Compound	Space group	System	measured	Functional	Remark	Result
ZrPdB (zirconium palladium boride)	#62	-	-	r²SCAN	-	magnetic moment 0.00 μ_B/atom
Mn₃Al₂Si (manganese aluminum silicide)	#12	double counting: fixed, bands: r2scan, kelvin: 600	-	r²SCAN+DMFT at 600 K with a fixed double counting, paramagnetic	-	DMFT spectral gap in the paramagnetic state 0.0 eV; maximum persistent local magnetic moment along one axis in the paramagnetic state (DMFT) 2.20 μ_B; largest instantaneous local magnetic moment along one axis from DMFT 2.68 μ_B
Ni₂WO₆ (nickel tungsten oxide)	#60	-	-	r²SCAN+U	-	cell volume per atom 10.3 Å3/atom
AlPO₄	#14	-	-	HSE06	-	calculated direct gap Eg^dir 7.79 eV
Li4ZnTi8V4N17	I4/m	-	-	PBEsol	-	shear modulus G 171 GPa; modulus of elasticity 415 GPa
Sn₂Sb₂O₅	#64	-	-	r²SCAN+rVV10	-	cell volume per atom 18.2 Å3/atom
intermetallic BaNb₂Ni	#64	-	-	r²SCAN	-	formation energy -0.03 eV atom⁻¹
CoPd₅Si₂ (cobalt palladium silicide)	#81	-	-	r²SCAN	-	calculated VBM–CBM gap 0.00 eV
Lu₂CuMnO₅ (lutetium copper manganese oxide)	#187	-	-	r²SCAN+U	-	mass per unit volume 7.70 g cm⁻³; formation energy ΔEcp relative to the most competing phases 88 meV/atom
Al₂O₃ (aluminum oxide)	#9	-	Al2O3 (R-3c): volume = 8.49 Å³/atom (298 K, diffraction)	r²SCAN	-	cell volume per atom 12.6 Å3/atom
MgGaAlO₄ (magnesium gallium aluminum oxide)	#91	-	-	r²SCAN	-	magnetic moment 0.00 μ_B/atom
BaBi₂O₅ (barium bismuth oxide)	#63	-	-	r²SCAN	-	formation energy -1.58 eV atom⁻¹
CrRhS₃ (chromium rhodium sulfide)	#11	-	-	r²SCAN+rVV10	-	formation energy -0.82 eV atom⁻¹
SiO2	R-3	-	SiO2 (P42/mnm): bulk modulus = 300 GPa (polycrystal, ultrasonic velocities and Archimedes density)	r²SCAN+rVV10	-	B0 11 GPa
Sc3Rh4TiTe4	P-43m	-	-	r²SCAN	-	mass per unit volume 7.51 g cm⁻³; formation energy ΔEcp relative to the most competing phases 72 meV/atom; cohesive energy 5.02 eV atom⁻¹; density of states at the Fermi level 0.22 per eV per atom
Co₆InN₃ (cobalt indium nitride)	#115	-	-	r²SCAN	the magnetic order is undecided	largest site-resolved magnetic moment 2.11 μ_B; magnetic polarization J 0.00 T; magnitude of the spin polarization at the Fermi level 0.00 %; ferromagnetic stabilization energy relative to the lowest competing magnetic order -2 meV per magnetic atom
Mn₅O₈ (manganese oxide)	#212	-	-	r²SCAN+U	-	shear modulus G 43 GPa; modulus of elasticity 116 GPa
MgIrAs₂Se₆	#4	-	-	r²SCAN+rVV10	-	mass per unit volume 6.49 g cm⁻³; formation energy ΔEcp relative to the most competing phases 77 meV/atom; cohesive energy 3.62 eV atom⁻¹
Li2CaNiO3	R3m	-	-	r²SCAN	-	calculated VBM–CBM gap 2.83 eV
Ta₃SiBi₂	#8	-	-	r²SCAN+rVV10	-	formation energy -0.23 eV atom⁻¹
Mn₁₁CoGe₄ (manganese cobalt germanide)	#25	-	-	r²SCAN	-	mass per unit volume 7.20 g cm⁻³; formation energy ΔEcp relative to the most competing phases 50 meV/atom; cohesive energy 3.62 eV atom⁻¹; density of states at the Fermi level 0.67 per eV per atom
Au₂RuO₅ (gold ruthenium oxide)	#74	-	-	r²SCAN	-	largest site-resolved magnetic moment 0.56 μ_B; magnetic polarization J 0.00 T; magnitude of the spin polarization at the Fermi level 0.00 %; ferromagnetic stabilization energy relative to the lowest competing magnetic order -43 meV per magnetic atom
Mn₂VS₄ (manganese vanadium sulfide)	#11	-	-	r²SCAN+rVV10	-	magnetic moment 0.00 μ_B/atom
Al₂Ge₃N₄	#1	-	-	r²SCAN	-	mass per unit volume 4.56 g cm⁻³; formation energy ΔEcp relative to the most competing phases 75 meV/atom; cohesive energy 4.93 eV atom⁻¹
MgAl2TeSe3	R3m	-	-	r²SCAN+rVV10	-	B0 33 GPa
Y₂CdS₄ (yttrium cadmium sulfide)	#119	-	Y2CdS4 (spinel, Fd-3m): density = 3.94 g/cm³ (calculated from X-ray cell)	r²SCAN+rVV10	-	mass per unit volume 4.35 g cm⁻³; formation energy ΔEcp relative to the most competing phases 41 meV/atom; cohesive energy 5.11 eV atom⁻¹
CaB₂O₄	#4	(101) surface plane	-	r²SCAN	-	specific surface energy 0.97 J/m^2
Ga₅C (gallium carbide)	#39	-	-	r²SCAN	-	mass per unit volume 5.68 g cm⁻³; formation energy ΔEcp relative to the most competing phases 29 meV/atom; cohesive energy 3.61 eV atom⁻¹; density of states at the Fermi level 0.14 per eV per atom
Al₂RuO₆ (aluminum ruthenium oxide)	#60	-	-	r²SCAN	-	largest site-resolved magnetic moment 1.17 μ_B; magnetic polarization J 0.28 T; magnitude of the spin polarization at the Fermi level 100 %; ferromagnetic stabilization energy relative to the lowest competing magnetic order 6 meV per magnetic atom
ZnNi₂ZrO₅ (zinc nickel zirconium oxide)	#51	-	-	r²SCAN+U	-	calculated direct gap Eg^dir 1.95 eV
Zr₂TiMo₄Se₁₄ (zirconium titanium molybdenum selenide)	#149	-	-	HSE06	-	calculated direct gap Eg^dir 0.76 eV
LiCa2NiN2	P42/mnm	-	-	PBEsol	-	shear modulus G 42 GPa; modulus of elasticity 109 GPa